According to HSE06, gamma-Ni$_2$SiO$_4$ has a reciprocal of the direction-averaged inverse hole effective mass of 1.153 m_e and a largest single-site spin moment (m$_{max}$) of 1.714 μ_B. When Ni2SiO4 (Pnma) is measured, the ordered moment is 2.08 μB (for Ni, the larger of two sites' moments, at 2 K, by neutron diffraction, on a powder).

At the LDA level, hexagonal Ne (P6$_3$/mmc, no. 194) (remark: doubtful) shows a reciprocal of the direction-averaged inverse hole effective mass of 4.071 m_e.

According to r2SCAN+rVV10, Ge2S3 (Pnma) has a reciprocal of the direction-averaged inverse hole effective mass of 0.607 m_e.

According to rVV10, monoclinic ScSbSe$_3$ (P2$_1$/m, no. 11) (+0.8% biaxial strain parallel to (001)) has a reciprocal of the direction-averaged inverse hole effective mass of 0.536 m_e, an elastic strain energy of 0.924 meV per atom and a direction-averaged in-plane stress σ$_{ip}$ (positive for tension) of 0.673 GPa.

According to vdW-DF, monoclinic C$_8$H$_{18}$N$_2$O$_4$ (C2/m, no. 12) (under an applied pressure of 4 GPa) (remark: doubtful) has a reciprocal of the direction-averaged inverse hole effective mass of 3.972 m_e.

At the rev-vdW-DF2 level, orthorhombic GeSe shows a reciprocal of the direction-averaged inverse hole effective mass of 0.359 m_e.

At the rev-vdW-DF2 level, trigonal Nb$_3$TeBr$_7$ (P3m1, no. 156) (at the lattice parameters of Nb$_3$TeI$_7$) (remark: doubtful) shows a reciprocal of the direction-averaged inverse hole effective mass of 3.475 m_e.

According to WC, monoclinic Cs$_2$PbCl$_4$ (C2/m, no. 12) has a reciprocal of the direction-averaged inverse hole effective mass of 2.105 m_e, an isotropic shear modulus μ (Hill approximation) of 9.64 GPa, an isotropic Young's modulus in the Voigt–Reuss–Hill (VRH) scheme of 24.81 GPa, a Poisson's ratio from the Hill-averaged bulk and shear moduli of 0.286 and a longitudinal wave speed c$_L$ in a polycrystal of 2.728 km s⁻¹.